First-principles data

Within r2SCAN, rhombohedral Th2Fe7 is found to have a volume of 16.0 Å³ per atom. Experimentally, Th2Fe7 (P63/mmc) has a volume of 16.08 Å³/atom (diffraction). Within r2SCAN, BeNiO3 (P63/m, hexagonal) is found to have a volume of 9.3 Å³ per atom. LiAlC (R-3m, rhombohedral) was studied in r2SCAN+rVV10, where its volume equals 10.2 Å³ per atom. Within r2SCAN, Na3Mg2NbO6 (C2/m) is found to have a volume of 10.9 Å³ per atom. Within r2SCAN, Lu2Co3Rh3B4 (P2/m, monoclinic) is found to have a volume of 11.7 Å³ per atom. Within r2SCAN, CsCuCl2 (I4/mcm, tetragonal) is found to have a volume of 33.1 Å³ per atom. Within r2SCANh, hexagonal antiperovskite Ba3SbN (P63/mmc, hexagonal) is found to have a volume of 33.3 Å³ per atom. rock-salt CdS (Fm-3m, cubic) was studied in PBE, where its volume equals 20.7 Å³ per atom. As measured, CdS (F-43m) has a volume of 24.81 Å³/atom (diffraction). SmRh5 (P6/mmm, hexagonal) was studied in PBE, where its volume equals 17.2 Å³ per atom. rhombohedral BiAlO3 (R3c, rhombohedral) was studied in r2SCAN, where its volume equals 11.1 Å³ per atom. Within PBE, WB (P-6m2) is found to have a volume of 11.5 Å³ per atom. When WB (I41/amd) is measured, the volume is 10.27 Å³/atom (diffraction). LiReO4 (P1) was studied in PBE, where its volume equals 30.1 Å³ per atom. When LiReO4 (P-1) is measured, the volume is 14.47 Å³/atom (diffraction). CuGaCr4O8 (F-43m, cubic) was studied in r2SCAN+U, where its volume equals 10.3 Å³ per atom. Within r2SCAN, ReAlGe (P4/nmm, tetragonal) is found to have a volume of 14.3 Å³ per atom. Within r2SCAN+U, BaNiF4 (Cmc21, orthorhombic) is found to have a volume of 14.6 Å³ per atom. Experimentally, it has a volume of 14.59 Å³/atom (296 K, diffraction). KN3 (R-3m, rhombohedral) was studied in PBEsol, where its volume equals 20.2 Å³ per atom. In the lab, KN3 (I4/mcm) shows a volume of 16.62 Å³/atom (diffraction).